Simulation summary

tetragonal Co(dca)2 in P4_2/mnm, no. 136 / rev-vdW-DF2 / maximum site-projected spin moment: 0.858 μB; vs lab value: CoC4N6 (Pnnm): ordered moment 2.67 μB (for Co, neutron powder diffraction)
rhombohedral Ba6Ni5O15 in R32, no. 155 / r²SCAN / maximum site-projected spin moment: 1.619 μB
cubic Li2MgSi in F-43m, no. 216, neutral Li monovacancy (next to 4 Li and 4 Mg), calculated in a cell of 64 atoms / HSE06 / maximum site-projected spin moment: 0.025 μB
cubic Ba2IrZnO6 in Fm-3m, no. 225 / optB88-vdW (remark: not the ground state; doubtful: the moment doesn't fit the electron count, so bands are partly filled on this k-mesh) / maximum site-projected spin moment: 1.330 μB
trigonal SrMoF6 in P312, no. 149 / r²SCAN / maximum site-projected spin moment: 1.282 μB
rhombohedral CdPbO3 in R-3, no. 148, N on the O site, 1/18 substitution / r²SCAN (remark: doubtful: two programs disagree under PBEsol) / maximum site-projected spin moment: 0.806 μB
rhombohedral gadolinium nickelate in R-3c, no. 167, Sr on the Gd site, 1/8 substitution / HSE06 / maximum site-projected spin moment: 6.941 μB
monoclinic V8O19Br in Cm, no. 8 / r²SCAN / maximum site-projected spin moment: 0.303 μB
trigonal YIr2O6(11-20) slab in P-31m, no. 162, 7.8 Å slab / LDA (remark: not the ground state; doubtful: the cells may differ in a second way, such as a distortion that only some of them made, so their differences needn't come from the stated change) / maximum site-projected spin moment: 0.001 μB
CsYMnBr6 in P312, (11-20) surface, 3.5 Å film / r²SCAN / maximum site-projected spin moment: 4.445 μB
Cu2As2O7 in C2/c / r2SCAN+D3(BJ)-ATM (remark: not the ground state) / maximum site-projected spin moment: 0.729 μB
cubic CaFe3O4 in Pm-3m, no. 221 / r²SCAN / maximum site-projected spin moment: 3.628 μB
monoclinic LiFeAl2O6(010) slab in C2/m, no. 12, 16.8 Å slab / PBEsol (remark: not the ground state) / maximum site-projected spin moment: 2.314 μB
HfVO4 in I41md / HSEsol / maximum site-projected spin moment: 0.984 μB
monoclinic VPt2SSe5 in Cm, no. 8, freestanding sheet, 1-layer / MVS / maximum site-projected spin moment: 1.288 μB
VMnAl2 in F-43m, (110) surface, 16.6 Å film / LDA / maximum site-projected spin moment: 1.893 μB